DFT results

When B1 PbSe (+3.6% [001]/[110] shear strain) is calculated with DFT-LDA (remark: doubtful: the gap is so narrow that the bands may be crossed or inverted), the calculated smallest direct gap is 0.244 eV. In experiments on unstrained PbSe (rocksalt, Fm-3m), the smallest direct gap is 0.29 eV (300 K). We ran B3PW91 on Mg2O5Zn3 (I4/mmm, no. 139) and found that its calculated smallest direct gap is 4.797 eV. Measurements on Zn0.6Mg0.4O (alloy, wurtzite, P63mc) find an optical gap of 4.35 eV (film, 298 K, approximate, excitonic absorption edge, barrier layers, optical transmittance). We ran hybrid DFT (HSE06) on InP (P4_2/mnm, no. 136) and found that its calculated smallest direct gap is 1.611 eV. Measurements on InP (cubic (-43m), F-43m) find a band gap of 1.35 eV. We ran optB88-vdW on BaAu2SnO2Se2 (C2) and found that its calculated smallest direct gap is 1.659 eV. When PSi (C2/m, no. 12) is calculated with HSE06+D3(BJ), the calculated smallest direct gap is 1.302 eV. Experimentally, PSi (Cmc21) has a band gap of 1.71 eV. When Cd2MgS5Zn2 (Imm2, no. 44) (biaxially strained by -1% in the (001) plane) is calculated with HSEsol, the calculated smallest direct gap is 2.705 eV, the energy relative to the unstrained cell is 0.939 meV/atom and the mean in-plane stress, positive in tension is -0.696 GPa. When Bi2KMg2Na (P4mm, no. 99) is calculated with evGW0@r²SCAN, the calculated smallest direct gap is 1.031 eV. When O4SnZr (I4_1/amd, no. 141) is calculated with DFT (PBEsol), the calculated smallest direct gap is 2.619 eV. When O4SiTi (F-43m, no. 216) (biaxially strained by +3% in the (001) plane) is calculated with PBE0, the calculated smallest direct gap is 6.460 eV. When IO6PtRb (P312, no. 149) (biaxially strained by -1.6% in the (11-20) plane) is calculated with N12-SX, the calculated smallest direct gap is 4.000 eV. We ran hybrid DFT (HSE06) on BrLi (P4_2/mnm, no. 136) and found that its calculated smallest direct gap is 6.212 eV. In the lab, BrLi (rock salt, Fm-3m) shows a band gap of 7.6 eV (mostly low-temperature values). We ran HISS on BrCl2Cs (P6_3/mmc, no. 194) and found that its calculated smallest direct gap is 4.508 eV. We ran hybrid DFT (HSE06) on SrCaMgTe3 (C2/c) and found that its calculated smallest direct gap is 2.578 eV. We ran PBE0-1/3 on GaAl2P2As (P3m1) (at 0.5 GPa) and found that its calculated smallest direct gap is 3.849 eV. We ran r²SCAN50 on half-Heusler GeIrNb (uniaxial strain ∥ [111]: +3%) and found that its calculated smallest direct gap is 4.308 eV. When K2Mg3P4Si (C222, no. 21) is calculated with hybrid DFT (HSE06), the calculated smallest direct gap is 2.480 eV. We ran v2-sregTM on Cl8HfZr3 (R3m, no. 160) and found that its calculated smallest direct gap is 0.972 eV. When Al6PAs5 (C222) (+1.5% biaxial strain in the (001) plane, other dimensions held) is calculated with DFT (PBEsol), the calculated smallest direct gap is 1.291 eV. When AsMgNa (P4/nmm, no. 129) is calculated with DFT (r2SCAN), the calculated smallest direct gap is 1.723 eV. We ran BEEF-vdW on MgCd3Hg2S6 (P3m1) (-0.8% uniaxial strain along [11-20]) and found that its calculated smallest direct gap is 0.467 eV. We ran DD-RSH-CAM+SOC on HfTiSn2C4 (P3m1) and found that its calculated smallest direct gap is 2.057 eV. We ran hybrid DFT (HSE06) on Cd4SSe2Te (I-42m, no. 121) and found that its calculated smallest direct gap is 1.523 eV. We ran hybrid DFT (HSE06) on rhombohedral GeTe (+0.75% [0001]/[1-100] shear strain) and found that its calculated smallest direct gap is 1.029 eV, its energy relative to the unstrained cell is 0.165 meV/atom and its shear stress is 0.201 GPa. We ran optB86b-vdW on Cl2O (I4_1/amd, no. 141) and found that its calculated smallest direct gap is 1.102 eV. When In4SSe3 (R3m, no. 160) (biaxially strained by +1% in the (0001) plane) is calculated with HSE06+D3(BJ), the calculated smallest direct gap is 1.054 eV, the energy relative to the unstrained cell is 1.574 meV/atom and the mean in-plane stress, positive in tension is 0.901 GPa. We ran hybrid DFT (HSE06) on AuCuGa2O4 (P-6m2) (at 16 GPa) and found that its calculated smallest direct gap is 2.520 eV. We ran hybrid DFT (HSE06) on CdN6 (C2, no. 5) (pressurized to 5 GPa) and found that its calculated smallest direct gap is 2.708 eV. When AlN (Fm-3m) (-2% biaxial strain in the (110) plane) is calculated with r²SCAN+rVV10, the calculated smallest direct gap is 6.920 eV. Measurements on AlN (F-43m) find a smallest direct gap of 5.93 eV (film, spectroscopic ellipsometry). When C4Si3Ti (Pmm2, no. 25) (biaxially strained by +0.5% in the (001) plane) is calculated with DD-r²SCANH, the calculated smallest direct gap is 2.420 eV. When monoclinic Ga2O3 (biaxially strained by -1% in the (001) plane) is calculated with B3PW91, the calculated smallest direct gap is 4.567 eV. In the lab, unstrained Ga2O3 (β, C2/m) shows a smallest direct gap of 4.9 eV (ARPES). We ran r²SCAN0 on Al3AsInP3 (Pmm2, no. 25) (in the GaAl3P3As lattice) and found that its calculated smallest direct gap is 3.038 eV. When NaLi2Sb (R3m) is calculated with PBEsol+D3, the calculated smallest direct gap is 0.539 eV.